First-principles data

Crystal & Space group & Case & Functional & Calculated minimum direct band gap [eV] & experimental value \\
\hline
tetragonal lithium metatantalate & P4/mbm, No. 127 & - & GW (G0W0@PBE) & 3.997 & LiTaO3 (R3c): smallest direct gap = 4.9 eV (298 K) \\
RbCdF3 & Pm-3m & -1.5% biaxial strain in the (110) plane & HSE06@PBE & 6.637 & - \\
ScInN2 & P4/mmm & +3.6% uniaxial strain along [110] & HSE06 & 1.656 & - \\
MgZnO2 & P4/mmm & - & HSE06 & 4.981 & MgZnO2 (alloy, P63mc): band gap = 4.5 eV (film) \\
cubic NbNa3S4 & P-43m, No. 215 & - & HSE06@PBE & 4.295 & - \\
tetragonal ordered Ge0.25Si0.75 & P-4m2, No. 115 & - & WC & 0.526 & - \\
rhombohedral KO3I & R3m & - & r²SCAN & 2.510 & KO3I (P1): optical gap = 4.02 eV (single crystal, 298 K, optical absorption edge) \\
aluminium nitride & - & - & GW (G0W0@PBE) & 5.800 & band gap = 6.2 eV (wurtzite, 298 K) \\
cubic Sn2LaNaO6 & Fm-3m, No. 225 & under 12 GPa & vdW-DF-cx & 2.266 & - \\
rhombohedral ordered In0.6Al0.4P & R3m, No. 160 & +2.4% [0001] uniaxial strain & r²SCAN & 1.524 & In0.6Al0.4P (alloy, P63mc): band gap = 2.23 eV (nanostructure, 300 K, photoluminescence) \\
cyclododecasulfur (elemental sulfur) & - & - & PBEsol+D3(BJ) & 2.194 & - \\
AlBN2 & Pm & +1.2% biaxial strain in the (001) plane & LDA & 3.043 & - \\
trigonal HfSi3C4 & P3m1, No. 156 & - & PBEsol & 0.901 & - \\
CsLuS2 & R-3m & - & PBE0@PBE & 4.562 & - \\
monoclinic ordered Sb2Se0.5Te2.5 & Cm, No. 8 & under 2 GPa & HSEsol & 0.231 & - \\
In2Si2O7 & C2/m & +0.75% biaxial strain in the (100) plane & HSE06@PBE & 4.360 & - \\